DFT results

YCa$_{2}$SbO$_{6}$ in R3 | r2SCAN | mean atomic volume: 13.5 Å³ per atom
KScS$_{2}$ in R-3m | HSE06+BSE | binding energy of the lowest zero-momentum exciton: 0.547 eV | lowest bright exciton energy: 3.052 eV | real part of the complex refractive index at 589 nm with excitonic effects: 2.627
ordered Sc$_{3}$ZnAl$_{1.5}$In$_{0.5}$ in I4mm | LDA | computed E$_{gap}$: 0.00 eV
Sc$_{4}$As$_{3}$S in Cmmm | PBEsol | bulk resistivity at room temperature: 16.5 uOhm cm
SrAlGaB2O7 in R3, +3% biaxial strain in the (0001) plane | HSE06 | a: 5.066 Å | lattice parameter c: 23.99 Å | mass density: 2.969 g/cm^3 | nearest-neighbor distance averaged over all atoms: 1.559 Å | minimum first-shell coordination distance d$_{min}$ of B: 1.378 Å | longest center-to-vertex distance in the B coordination polyhedron: 1.380 Å
strontium in Im-3m | PET-OMAD-S (machine-learned potential) | mean atomic volume: 51.1 Å³ per atom [observed: Sr (Fm-3m): volume = 56.32 Å³/atom (diffraction)]
Zr2Fe2Al in Immm, +3% uniaxial strain along [100], other dimensions held | HSE06 (remark: without LO-TO splitting) | highest-frequency Γ mode without LO–TO splitting: 319 cm⁻¹
CoNiGeSi$_{3}$ in R3m, ε_[0001] = -0.8%, uniaxial | HSE06 | mean atomic volume: 13.0 Å³ per atom